* trigonal Lu2H2ClI3 [#156]: DFT-LDA atomic volume 22.0 A^3/atom
* cubic AlGaY2 [#225]: MACE-MPA-0 (machine-learned potential) atomic volume 23.6 A^3/atom
* rhombohedral ZnGePAs [#160], at p = 2 GPa: DFT-LDA atomic volume 20.1 A^3/atom
* orthorhombic Pd3NiO4 [#69]: r2SCAN meta-GGA atomic volume 11.8 A^3/atom
* MgZn2-type KNa2: rev-vdW-DF2 atomic volume 47.8 A^3/atom; vs measured: volume = 49.76 Å³/atom (diffraction)
* orthorhombic Al2In3As2Sb3 [#44]: r2SCAN+D3(BJ) atomic volume 29.7 A^3/atom
* Hf3S2Se2Te2 [P3m1]: HSE06+D3(BJ) atomic volume 24.4 A^3/atom
* rhombohedral Mn3CrTa2 [#166]: r2SCAN meta-GGA (remark: doubtful) atomic volume 13.9 A^3/atom
* ScIrSi [P-62m]: r2SCAN meta-GGA atomic volume 15.7 A^3/atom
* CdSe [P3121]: r2SCAN meta-GGA atomic volume 25.3 A^3/atom; vs measured: CdSe (P63mc): volume = 28.05 Å³/atom (diffraction)
* CaMgGa3 [I-4m2]: MS2 atomic volume 20.5 A^3/atom
* rhombohedral CdSiF6 [#148], -1% (10-10) biaxial strain: DFT-LDA atomic volume 11.3 A^3/atom
* Ba2V2O7 [C2/m]: r2SCAN meta-GGA atomic volume 18.3 A^3/atom
* rhombohedral Zn2Mg3Se5 [#166]: MS0 atomic volume 19.8 A^3/atom
* triclinic TaS2IBr [#2]: rVV10 atomic volume 26.9 A^3/atom
* tetragonal Cd2SeTe [#122], at p = 1 GPa: DFT (PBEsol) atomic volume 30.4 A^3/atom
* orthorhombic Ba [#63]: MS1 atomic volume 66.2 A^3/atom; vs measured: Ba (Im-3m): volume = 63.44 Å³/atom (300 K, diffraction)
* orthorhombic HCl [#36], at p = 1 GPa: r2SCAN+D4 atomic volume 16.8 A^3/atom; vs measured: HCl (Cmc21) at ambient pressure: volume = 19.77 Å³/atom (diffraction)
* tetragonal GaMoSb [#107]: DFT-LDA atomic volume 16.6 A^3/atom
* ZrCoNiZn [F-43m]: PET-OMat-S (machine-learned potential) atomic volume 14.0 A^3/atom
* monoclinic AlGa3P2Bi2 [#5]: PBEsol+D3(BJ) atomic volume 24.6 A^3/atom
* tetragonal AlNaSe2 [#122]: N12 atomic volume 25.7 A^3/atom; vs measured: AlNaSe2 (C2/c): volume = 24.88 Å³/atom (diffraction)
* tetragonal GeSe2 [#122]: DFT (PBEsol) atomic volume 26.8 A^3/atom
* Ag5Pt [Cmmm]: DFT (PBEsol) atomic volume 16.3 A^3/atom
* orthorhombic Ni4CoMn [#25], at p = 5 GPa: r2SCAN meta-GGA atomic volume 10.8 A^3/atom
* NiAs-type NbS [#194]: r2SCAN meta-GGA atomic volume 15.6 A^3/atom; vs measured: volume = 15.42 Å³/atom (diffraction)
* tetragonal In5Ag [#123]: PET-OMAD-S (machine-learned potential) atomic volume 23.6 A^3/atom
* cubic AgAuZrMg [#216]: TM atomic volume 18.5 A^3/atom
* Sr2Ca2Ru4Si3Ge [I4mm]: r2SCAN meta-GGA atomic volume 21.5 A^3/atom
* rhombohedral Cs3PS3 [#160]: r2SCAN meta-GGA atomic volume 34.4 A^3/atom
* orthorhombic GaCuRhCa2 [#44]: HSE06 hybrid DFT atomic volume 21.1 A^3/atom
* orthorhombic Al3In2As3Sb2 [#44]: AM05 atomic volume 27.5 A^3/atom